According to HSE06, LaAlN2 in P3121 has a cell volume per atom of 14.5 A^3/atom.
According to HSE06, trigonal Al₆TeO₁₂ in P3̄1c has a cell volume per atom of 8.8 A^3/atom.
At the r2SCAN+rVV10 level, rhombohedral Na₃TaSeS₃ in R3c shows a cell volume per atom of 23.5 A^3/atom.
At the r²SCAN level, monoclinic Sr₅Mg₄NiMn₆Pt₄O₃₀ in C2/m shows a cell volume per atom of 13.2 A^3/atom.
According to r2SCAN+rVV10, LuSc5Au6Sb8 in I-4 has a cell volume per atom of 22.2 A^3/atom.
According to r²SCAN, PbLaY3Ge3O13 in P63 has a cell volume per atom of 13.6 A^3/atom.
According to r²SCAN, Li2Ca2Cu3Zn12 in R-3m has a cell volume per atom of 15.4 A^3/atom.
At the r²SCAN level, cubic Si₅Se₆ in F4̄3m shows a cell volume per atom of 26.9 A^3/atom.
According to r²SCAN, orthorhombic praseodymium scandium oxide has a cell volume per atom of 13.1 A^3/atom. Measurements on it find a volume of 13.01 Å³/atom (298 K, diffraction).
At the r2SCANh level, monoclinic Cs₃LuHf₂Ge₃TeO₁₆ in Cm shows a cell volume per atom of 21.2 A^3/atom.
According to r²SCAN, trigonal ScIn₃S₆ in P3̄1c has a cell volume per atom of 32.3 A^3/atom.
At the r²SCAN level, KNaTaWO6 in R-3m shows a cell volume per atom of 12.2 A^3/atom.
According to r²SCAN, monoclinic Sn₂OIF in P2₁/c has a cell volume per atom of 26.0 A^3/atom.
At the r2SCAN+rVV10 level, rhombohedral GaAl₂Si₄As₃ in R3m shows a cell volume per atom of 21.6 A^3/atom.
According to r²SCAN, tetragonal Ta₂Fe₄GaAl in P4/mmm has a cell volume per atom of 12.6 A^3/atom.
At the r²SCAN level, trigonal Hf₄V₃C₃Cl₈ in P3̄m1 shows a cell volume per atom of 18.7 A^3/atom.
According to r²SCAN, P2O5 in P321 has a cell volume per atom of 10.0 A^3/atom. In the lab, P2O5 (Pnma) shows a volume of 11.50 Å³/atom (233 K, diffraction).
At the r²SCAN level, cubic Mg₂Zr₆CN₇ in Fm3̄m shows a cell volume per atom of 11.8 A^3/atom.
At the r2SCAN+rVV10 level, Ag2Ti2VO6(PO4) in P21 shows a cell volume per atom of 12.0 A^3/atom.
At the r²SCAN level, hexagonal Ta₄CN₃ in P6̄m2 shows a cell volume per atom of 10.9 A^3/atom.
According to HSE06+D3, rhombohedral Bi₂SnTe₄ in R3̄m has a cell volume per atom of 32.3 A^3/atom.
According to r²SCAN, cubic CsAlO₂ (caesium aluminate) in Fd3̄m has a cell volume per atom of 16.8 A^3/atom. Measurements on it find a volume of 16.60 Å³/atom (diffraction).
According to r2SCAN+rVV10, tetragonal ZnBeSe₂ in I4̄2d has a cell volume per atom of 19.6 A^3/atom.
According to HSE06, rhombohedral ScInSe₃ in R3m has a cell volume per atom of 27.8 A^3/atom.